At the PET-OMat-S (machine-learned potential) level, monoclinic SrAu<sub>3</sub>Si<sub>2</sub> (C2/m, No. 12) shows an average volume per atom of 21 A^3/atom.
At the r²SCAN level, Nb4Co6GaGe (P-6m2) shows an average volume per atom of 13 A^3/atom.
According to r²SCAN, orthorhombic SrCa<sub>2</sub>PdAl<sub>3</sub>Ge<sub>2</sub> (Amm2, No. 38) has an average volume per atom of 21 A^3/atom.
According to HSE06, RbLaS2 (R-3m) has an average volume per atom of 31 A^3/atom. Experimentally, RbLaS2 (R-3m) has a volume of 30.54 Å³/atom (293 K, diffraction).